When ZrO2 (Fm-3m) is measured, the volume is 10.99 Å³/atom (diffraction). According to SevenNet-0 (machine-learned potential), cubic ZrO2 (Fm-3m) has a volume per atom of 11.4 Å³/atom. Experimentally, unstrained ZnS (8-layer polytype, P63mc) has a volume of 19.71 Å³/atom (diffraction). According to MACE-MPA-0 (machine-learned potential), zinc sulphide (P6₃mc) (+1.5% (0001) biaxial strain) has a volume per atom of 20.6 Å³/atom. At the LDA level, B₂NP (P6̄m2) (pressurized to 1 GPa) shows a volume per atom of 12.4 Å³/atom. According to PET-OMat-S (machine-learned potential), Sr2HfTiO6 (P4/mmm) (at 15 GPa) has a volume per atom of 12.2 Å³/atom. At the PBEsol level, FePdCo₂ (I4/mmm) (+1.2% (001) biaxial strain) shows a volume per atom of 12.0 Å³/atom. At the PBEsol level, CaMnSSe (R3m) (remark: not the ground state) shows a volume per atom of 20.6 Å³/atom. At the WC level, InAlPAs (Pmm2) (pressurized to 0.5 GPa) shows a volume per atom of 24.1 Å³/atom. According to PET-OMat-S (machine-learned potential), Ru3MnO8 (C2/m) (+1.5% biaxial strain in the (001) plane) has a volume per atom of 10.8 Å³/atom. According to r²SCAN+rVV10, AlBP₂ (P4̄m2) has a volume per atom of 15.8 Å³/atom. According to PET-MAD-S 1.6 (machine-learned potential), SnGe2N4 (Imma) (-0.75% biaxial strain in the (001) plane) has a volume per atom of 10.9 Å³/atom. In the lab, InN (P63mc) shows a volume of 15.39 Å³/atom (diffraction). According to r²SCAN, cubic indium nitride has a volume per atom of 15.7 Å³/atom. According to PBEsol, Cd₃Se₂Te (P3m1) (+1% (0001) biaxial strain) has a volume per atom of 30.4 Å³/atom. In experiments on AgCuS (Cmcm), the volume is 18.00 Å³/atom (diffraction). At the PBEsol level, silver copper sulfide (Cmcm) shows a volume per atom of 17.6 Å³/atom. At the MACE-MPA-0 (machine-learned potential) level, SnPbZr₂O₆ (Pmm2) shows a volume per atom of 15.2 Å³/atom. At the PET-OMat-S (machine-learned potential) level, Ge₂Bi₂Te₅ (Cm) shows a volume per atom of 34.2 Å³/atom. According to PBE, Cs₂Sn₂Cl₃Br₃ (P4̄m2) has a volume per atom of 38.2 Å³/atom. At the PBEsol level, WTi₃Si₄ (Pmm2) (-0.5% (010) biaxial strain) shows a volume per atom of 14.4 Å³/atom. According to PBEsol, TiMo₆ (Fmmm) (-1.6% (010) biaxial strain) has a volume per atom of 15.1 Å³/atom. At the PBE level, NbW₂Mo₂ (Cm) shows a volume per atom of 16.3 Å³/atom. At the PBE level, Ba₂MgCl₆ (P3̄m1) shows a volume per atom of 29.7 Å³/atom. At the MACE-MPA-0 (machine-learned potential) level, TiSiN₂O (Cm) shows a volume per atom of 13.2 Å³/atom. Experiment gives unstrained V2O3 (R-3c) a volume of 9.88 Å³/atom (diffraction). At the PBEsol level, vanadium(III) oxide (R3̄m) (-1.6% (0001) biaxial strain) shows a volume per atom of 18.4 Å³/atom. At the PBEsol level, In₃As₂Sb (P1) (+2.25% (010) biaxial strain) (remark: doubtful: it relaxed to a cell whose proportions differ from the given one's by over 8%) shows a volume per atom of 31.2 Å³/atom. At the LDA level, ordered Cd₀.₅Zn₀.₅O (Pmc2₁) (uniaxially strained by +2% along [001]) shows a volume per atom of 13.6 Å³/atom. At the r²SCAN level, TiWSi₄ (Amm2) (-1.2% (001) biaxial strain) shows a volume per atom of 13.8 Å³/atom. At the PBEsol level, CdSnPAs (R3m) shows a volume per atom of 26.8 Å³/atom. Experiment gives Ba2PbO4 (I4/mmm) a volume of 17.53 Å³/atom (diffraction). At the PBEsol+D3(BJ) level, Ruddlesden-Popper barium orthoplumbate shows a volume per atom of 17.5 Å³/atom. At the PBEsol level, ordered Cd₀.₂₅Zn₀.₇₅Te (P3m1) shows a volume per atom of 29.5 Å³/atom. At the PBEsol level, ordered Sc₀.₆Ga₀.₄N (I4/mmm) shows a volume per atom of 10.6 Å³/atom. At the MACE-MPA-0 (machine-learned potential) level, HfTa₂Mo₂C₅ (C2/m) shows a volume per atom of 11.2 Å³/atom. At the PBE level, Cr₂Ru₂Al₃B₂ (P4/mmm) shows a volume per atom of 11.7 Å³/atom. At the optB88-vdW level, Pb₂HfNbO₆ (P4/mmm) (+0.75% (001) biaxial strain) shows a volume per atom of 14.1 Å³/atom.